DFT results

According to SevenNet-0 (machine-learned potential), Mo3HfN4 in P-3m1 ((0001) plane strained biaxially by -3%) has a volume of 10.1 Å³/atom.
At the PET-OMat-S (machine-learned potential) level, RuMo3Si8 in Cmmm (+1% uniaxial strain along [010]) shows a volume of 15.4 Å³/atom.
According to HSE03, TiO2 in Pnma has a calculated smallest direct gap of 4.707 eV. Experiment gives TiO2 (anatase, I41/amd) a smallest direct gap of 3.5 eV.
At the PBE+D3(BJ) level, Zn3SnO4 in C2/m shows an electron effective mass of 0.51 m_e.
According to PBE, ZrBaSb6 in C2/m ((001) plane strained biaxially by +1.2%) has a lattice constant a of 15.46 Å, a lattice constant b of 4.357 Å, a lattice constant c of 9.576 Å, a density of 6.086 g/cm³, a mean distance to the nearest neighbour of 2.986 Å and a shortest distance from Sb to its first shell of neighbours of 2.872 Å.
According to PBEsol, ZrSiO4 in P2/c (under an applied pressure of 8 GPa) has a volume of 10.7 Å³/atom. Measurements on ZrSiO4 (I41/amd) at ambient pressure find a volume of 10.90 Å³/atom (diffraction).
According to LDA, MgCaS2 in Fd-3m has an electron effective mass of 0.42 m_e.
According to PBEsol, Sn2Cu2AuAg3 in Amm2 ((001) plane strained biaxially by -2.25%) has a volume of 16.7 Å³/atom.
At the r²SCAN level, HfGe3O8 in Cmmm shows a longest distance from Ge to its first shell of neighbours of 1.961 Å.
At the GFN1-xTB (tight binding) level, Ti5CN4 in C2/m (shear strain of +2.25% between the [001] and [010] directions) shows an energy relative to the unstrained cell of 1.576 meV/atom and a shear stress of 2.394 GPa.
According to WC, Ta3GeO8 in I-42m (remark: doubtful) has a density of states within about 0.4 eV of the Fermi level of 0.330 states/eV per atom.
At the r²SCAN level, CoTe in P63/mmc shows a density of states at the Fermi level of 0.699 states/eV per atom and a mean Fermi velocity of 3.493 10⁵ m/s.